{"formula": "rutile MgF2", "sg": "P42/mnm", "xc": "GW (G0W0@LDA)", "computed smallest direct gap [eV]": 11.77, "experiment": "band gap = 12.4 eV (reflectance)"}
{"formula": "tetragonal Bi2O2Se", "sg": "I4/mmm", "xc": "DFT-LDA", "remark": "without LO-TO splitting", "highest zone-center phonon frequency [cm-1]": 438}